1. trigonal InBN₂ (space group P3m1, trigonal): PET-OMAD-S (machine-learned potential) lowest optical phonon at the zone centre (negative if imaginary) 190.1 cm⁻¹
2. trigonal CrTiNbN₃ (space group P3m1, trigonal): GGA-PBEsol lattice constant a 3.006 Å, lattice constant c 7.224 Å, density 6.898 g/cm³, mean distance to the nearest neighbour 2.087 Å, shortest distance from N to its first shell of neighbours 2.055 Å, longest distance from N to its first shell of neighbours 2.187 Å
3. ZrTaTi2Si4 (space group Cmmm): optB88-vdW density of states within about 0.2 eV of the Fermi level 0.572 states/eV per atom
4. HfZrP2Br2, sheet: GGA-PBE formation energy -0.91 eV/atom
5. orthorhombic K₂LiVS₄ (space group Fddd, orthorhombic), -2% (001) biaxial strain: DFT-LDA volume 22.5 Å³/atom
6. tetragonal ordered Zr₀.₅Ti₀.₅O₂ (space group P4/nbm, tetragonal): GGA-PBEsol computed smallest direct gap 2.930 eV [measured: Zr0.5Ti0.5O2 (alloy, Pbcn): band gap 3.65 eV (diffuse reflectance at room temperature)]
7. hexagonal AlBNAs (space group P6̄m2, hexagonal), cell parameters taken from GaBNAs: PBEsol+D3(BJ) computed smallest direct gap 0.661 eV
8. tetragonal Cu₂ZnGeTe₄ (space group I4̄, tetragonal), -0.8% (001) biaxial strain: r2SCAN meta-GGA energy relative to the unstrained cell 0.842 meV/atom, mean in-plane stress, positive in tension -0.617 GPa
9. orthorhombic Hf₂ZrVO₈ (space group Cmmm, orthorhombic), -2.4% (001) biaxial strain: GGA-PBEsol volume 11.4 Å³/atom
10. Sc2Cr17C2 (space group C2/m): GGA-PBE magnetic moment 0.00 μB/atom
11. monoclinic MgSn₅O₆ (space group Cm, monoclinic), uniaxial strain ∥ [010]: +0.8%: GGA-PBE longest distance from Sn to its first shell of neighbours 2.286 Å, mean transverse strain -0.099 %
12. tetragonal Zn₃SSe₂ (space group I4̄m2, tetragonal): r2SCAN meta-GGA volume 21.5 Å³/atom
13. CdPb5S6 (space group Cmm2): GGA-PBEsol (remark: doubtful: it includes the strain energy of another functional's geometry) formation energy -0.49 eV/atom
14. La8Te (space group P-62m): GGA-PBEsol density 6.762 g/cm³, mean distance to the nearest neighbour 3.376 Å, lattice constant a 9.579 Å, lattice constant c 3.828 Å, mean distance from the Te site to its 6 nearest neighbours 3.225 Å
15. orthorhombic Na₄SbVAs₄ (space group I222, orthorhombic): GGA-PBE volume 27.7 Å³/atom
16. HfGeSi4N8 (space group Pm): GFN1-xTB (tight binding) elastic Debye temperature 433.8 K
17. rhombohedral Cd₃Hg₂S₃Se₂ (space group R3m, rhombohedral): PBEsol+D3 formation energy -0.52 eV/atom
18. InAl5P2As4 (space group Pmm2), +2.4% biaxial strain in the (010) plane: GGA-PBEsol electron effective mass 0.31 m_e
19. C14 HfFe₂, pressure: 15 GPa: r2SCAN meta-GGA magnetic moment 1.13 μB/atom [measured: HfFe2 (Fd-3m) at ambient pressure: net moment 1.12 μB/atom (at 4.2 K)]
20. ZrCl, sheet, +1.6% biaxial strain in its plane: GGA-PBEsol energy relative to the unstrained cell 5.004 meV/atom, mean in-plane stress, positive in tension 1.965 N/m
21. normal spinel manganese gallate: GGA-PBEsol computed band gap 0.92 eV
22. tetragonal MnRu₆Al (space group P4/mmm, tetragonal): PET-OMat-S (machine-learned potential) bulk modulus 230 GPa
23. tetragonal Cs₂HgO₂ (space group I4/mmm, tetragonal), +2% (001) biaxial strain: GGA-PBEsol energy relative to the unstrained cell 2.226 meV/atom, mean in-plane stress, positive in tension 0.600 GPa
24. trigonal ordered Cd₀.₅Zn₀.₅O (space group P3m1, trigonal), +1% (0001) biaxial strain: GGA-PBE strain normal to the (0001) plane -0.942 %
25. orthorhombic GeZnSSe (space group Pmm2, orthorhombic): HSEsol computed band gap 0.00 eV
26. hexagonal HfTiWC (space group P6̄m2, hexagonal): MACE-MPA-0 (machine-learned potential) bulk modulus 181 GPa
27. trigonal Tl₂BiAsSnS₆ (space group P3, trigonal): MS2 (remark: doubtful: it includes the strain energy of another functional's geometry) formation energy -0.35 eV/atom
28. orthorhombic ordered Sn₀.₅Ge₀.₅Se (space group Pmc2₁, orthorhombic), uniaxial strain ∥ [100]: -2%: rev-vdW-DF2 lattice constant a 3.950 Å, lattice constant b 4.528 Å, lattice constant c 11.29 Å, density 5.744 g/cm³, mean distance to the nearest neighbour 2.630 Å, shortest distance from Sn to its first shell of neighbours 2.784 Å
29. orthorhombic HfWNbN₃ (space group Imm2, orthorhombic): WC density of states within about 0.2 eV of the Fermi level 0.396 states/eV per atom
30. tetragonal La₂CoHfO₆ (space group P4/mmm, tetragonal): RPBE (remark: doubtful) largest spin moment on one atom 0.456 μB
31. trigonal SnGe₃Si₈ (space group P3m1, trigonal): GFN1-xTB (tight binding) shear modulus (Hill average) 34.51 GPa, Young's modulus (Hill average) 90.14 GPa, elastic constant C11 128.9 GPa, elastic constant C12 55.86 GPa, elastic constant C13 44.14 GPa, elastic constant C33 150.5 GPa
32. monoclinic ordered Ga₀.₅Al₀.₅As (space group Cm, monoclinic), -1% (001) biaxial strain: r2SCAN meta-GGA electron effective mass 0.14 m_e